When thorium oxide (ThO<sub>2</sub>) in Fm-3m is calculated with DFT (r2SCAN), the calculated electronic band gap is 4.9 eV. In experiments on it, the band gap is 5.4 eV (fluorite (cubic), single crystal, spectroscopic ellipsometry).